compound; symmetry; system; method; remark; result; experiment
GaInO6Sc2; #146; Ga-site Cd, sublattice concentration 1/4; PBEsol; -; "M_tot per cell 0.998 Bohr magnetons; highest spin magnetic moment among all atomic sites 0.108 Bohr magnetons"; -
NbTe4W; #187; -; LDA; -; electronic DOS in a window of about ±0.4 eV centered on the Fermi energy 0.467 states/eV per atom; -
magnesium metasilicate; #12; (100) slab, film thickness 10.3 Å; WC; -; theoretical E_gap 3.09 eV; bulk MgSiO3 (enstatite, Pbca): band gap = 8.8 eV (300 K, normal-incidence specular reflectance)
lithium metatitanate; #71; (010) slab, film thickness 5.9 Å; PBEsol+U; -; theoretical direct band gap 1.839 eV; -
Mo2ReS8W; #6; freestanding sheet, 1 layer thick; PBE+D3(BJ); -; "average nearest-neighbor distance ⟨dNN⟩ 2.401 Å; vertical height h between the lowest and highest atoms 3.169 Å; lattice parameter a 3.162 Å; lattice constant b 10.87 Å"; -
iridium dioxide; #136; biaxially strained by +0.75% in the (001) plane; MS2; -; electronic DOS in a window of about ±0.4 eV centered on the Fermi energy 0.478 states/eV per atom; -
MgZn2O3; P3m1; Y substituting for Mg, under +0.75% of biaxial strain in the (0001) plane ({111} on the underlying cubic axes), 1 in 4; WC; doubtful: it includes the strain energy of another functional's geometry; substitution energy E_sub -0.70 eV; -
MgSe2Zn; #160; neutral Zn self-interstitial, 28-site supercell, all Δμ = 0 relative to the elemental phases; AM05; doubtful: it includes the strain energy of another functional's geometry; formation energy 2.48 eV; -
Al4BAs5; Cm; -; r2SCAN; -; "lattice parameter a 6.757 Å; lattice constant b 3.902 Å; unit-cell parameter c 16.19 Å"; -
N3Ti2Zr; #71; (001) slab, film thickness 9.3 Å; rev-vdW-DF2; -; WF 3.66 eV; -
GeMg4N8Si2Sn; #1; neutral Si vacancy defect (site 1 of 2), supercell of 32 atoms; PBEsol; -; "M_tot per cell 2 Bohr magnetons; highest spin magnetic moment among all atomic sites 0.552 Bohr magnetons"; -
Bi2BrI5; Cm; -; PBE+D3(BJ); -; "lattice parameter a 7.503 Å; lattice constant b 12.84 Å; unit-cell parameter c 6.871 Å; mass per unit volume 5.682 g/cm3; average nearest-neighbor distance ⟨dNN⟩ 3.022 Å; conventional unit cell angle β 90.54 °"; -
tantalum(V) oxide; #65; -; PBE; -; theoretical direct band gap 2.836 eV; Ta2O5 (Amm2): band gap = 4.0 eV (powder, diffuse reflectance)
SSeSn; -; slab model of the (110) surface, slab thickness ca. 8 Å, Miller indices {100} in the underlying cubic lattice, O substitution at the outermost S positions; HSE06@PBE; -; IP 6.39 eV; -
Al2Mg; #164; -; PBE; -; "electronic DOS in a window of about ±0.2 eV centered on the Fermi energy 0.366 states/eV per atom; avg. Fermi velocity vF 11.56 10⁵ m/s"; -
O12Sc4TiZr2; #148; -; r2SCAN; -; theoretical E_gap 3.42 eV; -
quartz (silicon dioxide); #154; (0001) slab, film thickness 5.5 Å; HSE06@PBE; -; E_vac − E_CBM 4.21 eV; SiO2 (phase not stated): electron affinity = 0.9 eV
D03 NbTi3; -; -; PBEsol; -; theoretical E_gap 0.00 eV; NbTi3 (phase not stated): band gap = 0 eV (a metal, no gap)
NbWS2Se2; P-6m2; neutral Nb-on-W antisite, 24-atom cell; rev-vdW-DF2; -; "mean outward displacement of first-shell atoms from the defect site 0.030 Å; maximum displacement of a host atom from its unrelaxed position 0.034 Å"; -
YScN2; P4/mmm; (110) surface, 14.2 Å film; revPBE; -; E_vac − E_CBM 2.92 eV; -
fluorite cadmium(II) fluoride; -; (111) slab, film thickness 9.5 Å; PBE; -; IP 8.29 eV; CdF2 (Fm-3m): ionisation energy = 11.7 eV (photoemission threshold, UPS)
C5Hf2NbTi2; #44; (010) slab, film thickness 6.7 Å; PBEsol; doubtful; electronic DOS in a window of about ±0.2 eV centered on the Fermi energy 0.200 states/eV per atom; -
FeB-type TiSi; Pnma; (100) surface, 16.3 Å film; PBEsol; -; WF 3.00 eV; -
As2BaOTi2; #123; -; PBE; -; "lattice parameter a 4.054 Å; unit-cell parameter c 7.395 Å"; a = 4.046, c = 7.272 Å (powder)
O3-NaO2Sc; -; (11-20) slab, film thickness 6.3 Å; PBEsol; -; E_vac − E_CBM 1.53 eV; -
Ca2MgPdZn; #44; (100) slab, film thickness 8.7 Å; PBEsol; -; surface energy γ 0.86 J/m2; -
MoSi4W; -; slab model of the (100) surface, film thickness ca. 8 Å, Miller indices {001} in the underlying tetragonal lattice, As substitution at the outermost Si positions; AM05; -; WF 4.66 eV; -
Mo2S5Se3W2; #156; neutral W vacancy defect (next to 6 S), 36-site supercell, all Δμ = 0 relative to the elemental phases; PET-OMat-S+D3(BJ) (machine-learned potential); -; formation energy 5.73 eV; -
Sc2In; P63/mmc; (10-10) surface, 12.9 Å film; LDA; -; theoretical E_gap 0.00 eV; -
S2Se2TeZn5; #119; (100) slab, film thickness 8.1 Å; PBE+D3(BJ); -; IP 5.28 eV; -
Co2Si2Zr; #139; (100) slab, film thickness 7.4 Å; r2SCAN; -; electronic DOS in a window of about ±0.2 eV centered on the Fermi energy 0.896 states/eV per atom; -
Co9Ta2Ti; #156; -; PBEsol; -; ΔEf -0.20 eV per atom; -